Calculated properties

| crystal | space group | system | functional | remark | result | expt. |
|---|---|---|---|---|---|---|
| FeInS$_7$Y$_3$ | No. 173 | - | PET-OMat-S (machine-learned potential) | - | B$_0$ 63 GPa | - |
| In4NAs3 | Pmm2 | +0.75% biaxial strain in the (001) plane | vdW-DF3-opt2 | - | density of states within about 0.2 eV of the Fermi energy 0.045 states/eV per atom | - |
| Fe$_3$In | No. 194 | spins up-up-down | rMS-RPBEl | - | density of states within about 0.2 eV of the Fermi energy 0.877 states/eV per atom; spin polarisation near the Fermi level -1.69 %; highest spin magnetic moment among all atomic sites 2.511 Bohr magnetons | - |
| AgBr$_2$Cs | No. 129 | - | HSE06 | - | atomic volume 37.1 A^3/atom | AgBr2Cs (Cmcm): volume 33.86 Å³/atom (diffraction) |
| C$_4$HfMoTi$_2$ | No. 12 | on the lattice of Ti2VMoC4 | HSE06 | - | density of states within about 0.2 eV of the Fermi energy 0.239 states/eV per atom | - |
| HfN$_4$WZr$_2$ | No. 12 | - | r2SCAN | - | atomic volume 11.5 A^3/atom | - |
| Be$_2$Cd$_3$Se$_3$Te$_2$ | No. 160 | - | PET-OMat-S (machine-learned potential) | - | C$_{44}$ 15.79 GPa; Voigt-Reuss-Hill Poisson ratio ν$_{VRH}$ 0.333; longitudinal acoustic velocity (polycrystalline average) 3.612 km s⁻¹; polycrystalline transverse sound velocity 1.808 km s⁻¹; Debye temperature from elastic constants 201.5 K | - |
| CPd$_2$ | No. 140 | on the lattice of Pd2B | r2SCAN | - | calculated bandgap energy 0.00 eV | - |
| FeGe$_6$Se$_3$Te$_4$ | No. 160 | - | r2SCAN+rVV10 | - | atomic volume 23.9 A^3/atom | - |
| F$_3$HSi | No. 173 | at 8 GPa | HSE06+BSE | - | E$_b$ (lowest direct exciton) 2.498 eV; optical gap (lowest bright exciton) 8.071 eV; index of refraction at 589 nm (excitons included) 1.542 | - |
| CuLaOSe | No. 129 | - | evGW@r2SCAN | - | calculated bandgap energy 3.00 eV | band gap 2.82 eV (tetragonal, direct) |
| Al$_2$HgO$_4$ | No. 111 | - | PBEsol | - | C$_{33}$ 163.0 GPa; C$_{44}$ 27.35 GPa; Voigt-Reuss-Hill Poisson ratio ν$_{VRH}$ 0.353 | - |
| CFLaN$_2$ | No. 63 | - | PBEsol | - | formation energy from the elements -1.76 eV/atom | - |
| N$_6$Zn | No. 5 | -1% biaxial strain in the (001) plane | HSE06 | - | calculated minimum direct energy gap 5.141 eV; reciprocal of the direction-averaged inverse hole effective mass 1.768 m₀; elastic strain energy 0.828 meV per atom; average in-plane stress (tensile positive) -0.456 GPa | - |
| Mo3AsP2 | R32 | R32 order with 67% unlike pairs | r2SCAN | - | atomic volume 15.0 A^3/atom | - |
| C$_{12}$H$_4$F$_4$Cl$_2$O$_2$ | No. 2 | - | r2SCAN+D3(BJ)-ATM | - | reciprocal of the direction-averaged inverse hole effective mass 2.250 m₀ | - |
| Fe2Ru9Cu | P4/mmm | -1.5% biaxial strain in the (001) plane | r2SCAN | doubtful | magnetic moment per atom 0.04 μB/atom | - |
| GeI$_3$ | No. 148 | - | PET-OMAD-S+D3(BJ) (machine-learned potential) | - | atomic volume 36.7 A^3/atom | - |
| CsMg2Cd2As3 | P4mm | - | rSCAN | - | reciprocal of the direction-averaged inverse hole effective mass 0.435 m₀ | - |
| Hg$_5$MgS$_6$ | No. 155 | - | HSE06 | - | calculated minimum direct energy gap 1.030 eV | - |
| P$_4$Pd$_4$Zr$_3$ | No. 121 | - | PBEsol | - | formation energy from the elements -0.88 eV/atom | - |
| As$_4$Sn$_3$ | No. 215 | at 2 GPa | MS2 | - | reciprocal of the direction-averaged inverse hole effective mass 0.342 m₀ | - |
| BaS$_4$Ti | No. 15 | - | HSE06 | - | atomic volume 27.8 A^3/atom | - |
| CaCdZn2O4 | P3m1 | - | PBEsol | - | reciprocal of the direction-averaged inverse hole effective mass 1.604 m₀ | - |